DFT-HSE06 run on B-vanadium pentoxide (No. 15), +3% shear strain between [001] and [010] finished: calculated smallest valence-to-conduction band gap at the same k-point = 2.839 eV [measured: unstrained V2O5 (Pmmn): smallest direct gap 2.3 eV (powder, diffuse reflectance)]
DFT-r2SCAN run on cubic Sc3Zr (No. 221) (remark: doubtful) finished: electron-phonon coupling constant λ = 0.963, electron mean free path λ (300 K) = 1.179 nm